| Formula | Symmetry | Case | Method | Remark | Result | measured |
|---|---|---|---|---|---|---|
| Rb2WBr6 | Fm-3m | - | DFT-PBEsol | - | Poisson's ratio (Hill average) 0.279; longitudinal speed of sound in a polycrystal 2.273 km/s; transverse speed of sound in a polycrystal 1.258 km/s; elastic Debye temperature 132.4 K | - |
| h-BN | P63/mmc | -0.8% uniaxial strain along [11-20] | SCAN | doubtful: the cell may not be fully relaxed | calculated band gap 4.0 eV | unstrained BN (hexagonal layered, P63/mmc): band gap = 6.08 eV (two-photon excitation spectroscopy) |
| Pb2HfZrO6 | Fm-3m | - | SevenNet-l3i5 (machine-learned potential) | without LO-TO splitting | highest zone-center phonon 808 cm-1 | - |
| Cd3ZnSe4 | P3m1 | strained +1.5% in shear between [11-20] and [1-100] | GLLB-SC | - | hole mass (harmonic mean over directions) 0.319 m_e | - |